First-principles data

Crystal  Space group  System  Theory  Computed direct gap Eg,dir [eV]  experimental value
wurtzite SiC  -  +3% isotropic strain within the (10-10) plane  HSE06@PBE  4.936  unstrained SiC (3C, F-43m): smallest direct gap = 6.0 eV (298 K)
KTaO3  Pm-3m  -  HSE06@PBE  4.555  smallest direct gap = 4.15 eV (295 K, spectroscopic ellipsometry)